DFT results

## cobalt zirconium silicide Co2ZrSi2 (I4/mmm)
PET-OMat-S (machine-learned potential) results
cell volume per atom: 13.6 Å3/atom

## Zn4Te3S (P-43m)
PBE results
ΔEf: -0.54 eV/atom

## ordered Sc0.8In0.2N (Immm), (010) face, slab thickness = 6.8 Å
PBE results
mean nearest-neighbour (NN) spacing: 2.224 Å
height difference between the highest and lowest nuclei in the film: 4.640 Å
minimum nearest-neighbour distance: 2.181 Å

## rhombohedral tungsten disulfide, 2D sheet, 3 layers thick
rev-vdW-DF2 results
remark: doubtful
ionisation energy: 5.26 eV
experiment: WS2 (R3m): ionisation energy 5.74 eV (film, 1 layer)

## InGaN2, (010) film, about 12 Å thick (on the ordered crystal's own axes), with Y for the outermost In
rSCAN results
electron affinity χ: 2.20 eV

## indium gold sulfide InAuS3 (Cc)
PBEsol results
ΔEf: -0.27 eV/atom

## strontium lanthanum iodide SrLaI4 (C2/c), (001) face, slab thickness = 6.2 Å
PBE results
surface energy: 0.21 J/m²

## SnSSe (Pm)
GLLB-SC results
directionally averaged hole effective mass (harmonic mean): 0.538 mₑ

## LiCl (lithium chloride) (Immm), neutral Cl monovacancy, biaxially strained by +1.5% in the (110) plane, cell of 54 atoms
HSE06@PBE results
theoretical maximum gap around the Fermi energy: 4.529 eV
theoretical highest occupied to lowest unoccupied eigenvalue gap: 1.326 eV
cell spin magnetic moment: 1 Bohr magnetons
largest local spin magnetic moment μ_spin: 0.014 Bohr magnetons
experiment: undoped LiCl (Fm-3m): optical gap 8.6 eV (lowest absorption peak)

## tetragonal zirconium dihydride, neutral B in an interstitial position, supercell of 24 atoms, under hydrogen-rich conditions
LDA results
remark: doubtful: it includes the strain energy of another functional's geometry
formation energy E_f: 1.33 eV

## CoCu (P2/m)
SevenNet-0 (machine-learned potential) results
lowest Γ-point phonon frequency excluding acoustic modes (imaginary reported as negative): 76.50 cm^-1

## titanium niobium aluminum carbide TiNbAlC (P-6m2), neutral antisite Al on the C sublattice, biaxially strained by +0.5% in the (0001) plane, supercell of 32 atoms, pure-element chemical potentials
PET-MAD-S 1.6 (machine-learned potential) results
formation energy E_f: 6.50 eV

## titanium vanadium silicide Ti3V2Si3 (P6_3/mcm)
PET-MAD-S 1.6 (machine-learned potential) results
ΔEf: -0.81 eV/atom

## yttrium scandium indium nitride YSc2InN4 (I-4m2), neutral Y monovacancy, simulation box of 32 atoms
PW91 results
remark: doubtful: the moment doesn't fit the electron count, so bands are partly filled on this k-mesh
cell spin magnetic moment: 1.245 Bohr magnetons
largest local spin magnetic moment μ_spin: 0.167 Bohr magnetons

## TiGeSi (F222), (110) face, slab thickness = 4.3 Å
PBE results
surface energy: 1.64 J/m²

## PbMgSeTe (R3m), Bi replacing Pb, 1/7 substitution
PET-OMat-S (machine-learned potential) results
substitution energy: 0.82 eV

## wurtzite magnesium telluride (P6_3mc), (10-10) face, slab thickness = 11.9 Å
PBE+D3 results
ionisation energy: 5.85 eV

## ordered CdSe0.625Te0.375 (Cm), neutral Cd monovacancy (site 7 of 8), 32-site supercell, all Δμ = 0 relative to the elemental phases
r²SCAN results
remark: doubtful: it includes the strain energy of another functional's geometry
formation energy E_f: 3.16 eV

## ordered Hf0.5Ti0.5O2 (C2/m), (100) face, slab thickness = 15.1 Å
PET-OMAD-S (machine-learned potential) results
surface energy: 1.04 J/m²

## Hf2Au intermetallic (I4/mmm), (001) face, slab thickness = 11.7 Å
LDA results
theoretical E_gap: 0.00 eV

## Fe2Co2PtNi intermetallic (Amm2), (010) face, slab thickness = 3.6 Å
PBEsol results
net magnetic moment μ: 1.78 μB per atom

## Fe2Ni3 intermetallic (Immm), (001) face, slab thickness = 12.7 Å
PBE results
surface energy: 2.33 J/m²

## tetragonal NaNbO3 (P4/mbm)
PBEsol results
ΔEf: -2.60 eV/atom
experiment: NaNbO3 (orthorhombic perovskite, Pbcm): formation enthalpy -1299 kJ/mol (powder, 298 K, oxide melt solution calorimetry with thermochemical cycle)

## Tl2InSbS4 (I-42m)
HSE06@PBE results
theoretical E_gap: 1.61 eV